Calculated properties

| formula | space group | system | functional | remark | result | experiment |
|---|---|---|---|---|---|---|
| Cs₄TeSeS₄ | Cm | - | r2SCAN+D3(BJ)-ATM | - | mean clamped-ion dielectric constant 4.245; directionally averaged long-wavelength refractive index 2.060 | - |
| LiCa4B3N6 | Im-3m | on the lattice of LiSr4B3N6 | PBEsol | - | mean clamped-ion dielectric constant 4.315; directionally averaged long-wavelength refractive index 2.077; ne − no 0.000 | - |
| InAl₃P₂As₂ | R3m | (0001) in-plane biaxial strain of +2%, no out-of-plane cell relaxation | r2SCAN+D3(BJ)-ATM | - | mean clamped-ion dielectric constant 8.484; directionally averaged long-wavelength refractive index 2.913 | - |
| Mg₂Zn₂Se₃Te | Cm | - | PBEsol | doubtful | mean clamped-ion dielectric constant 6.390; directionally averaged long-wavelength refractive index 2.528 | - |
| zinc-blende BeSe | F-43m | at 5 GPa | PBEsol+D3(BJ) | - | mean clamped-ion dielectric constant 6.251; directionally averaged long-wavelength refractive index 2.500; ne − no 0.000 | BeSe (F-43m) at ambient pressure: electronic permittivity 6.1 |
| SrHgAsH | P3m1 | - | PBEsol | doubtful | mean clamped-ion dielectric constant 15.10; directionally averaged long-wavelength refractive index 3.885 | - |
| Li₂Ga₂S₃Se | C2 | - | r2SCAN+D3(BJ)-ATM | - | mean clamped-ion dielectric constant 4.790; directionally averaged long-wavelength refractive index 2.189 | - |
| zinc aluminum gallium oxide (Zn₂AlGa₃O₈) | R-3m | - | r2SCAN | - | mean clamped-ion dielectric constant 3.682; directionally averaged long-wavelength refractive index 1.919; ne − no -0.021 | - |
| Ba₄Si₂Se₃S₅ | P1 | - | r2SCAN | - | mean clamped-ion dielectric constant 4.697; directionally averaged long-wavelength refractive index 2.167 | - |
| Be₂Zn₂Te₃S | Cm | - | PBEsol | - | mean clamped-ion dielectric constant 7.938; directionally averaged long-wavelength refractive index 2.817 | - |
| Mg6HfO8 | Fm-3m | - | PBEsol | - | mean clamped-ion dielectric constant 3.409; directionally averaged long-wavelength refractive index 1.846; ne − no 0.000 | - |
| cadmium mercury zinc sulfide (Cd₂HgZnS₄) | R3m | - | PBEsol | doubtful | mean clamped-ion dielectric constant 7.547; orientation-averaged phonon thermal conductivity at 300 K 2.526 W m-1 K-1; κL perpendicular to c at 300 K 3.102 W m-1 K-1; lattice contribution to the c-axis thermal conductivity at 300 K 1.376 W m-1 K-1; lattice thermal conductivity (κxx + κyy + κzz)/3 at 300 K with one isotope per element 2.579 W m-1 K-1; directionally averaged long-wavelength refractive index 2.747 | - |
| CuAlSTe | Cc | - | r2SCAN | - | mean clamped-ion dielectric constant 7.491; directionally averaged long-wavelength refractive index 2.737 | - |
| Sr₂Ca₄TeSe₅ | C2 | - | PBEsol | - | mean clamped-ion dielectric constant 5.890; directionally averaged long-wavelength refractive index 2.427 | - |
| CsRbHfCl6 | F-43m | - | AM05 | - | mean clamped-ion dielectric constant 2.876; directionally averaged long-wavelength refractive index 1.696; ne − no 0.000 | - |
| ScAsSe3 | P21/m | - | PBEsol | doubtful | mean clamped-ion dielectric constant 15.41; directionally averaged long-wavelength refractive index 3.926 | - |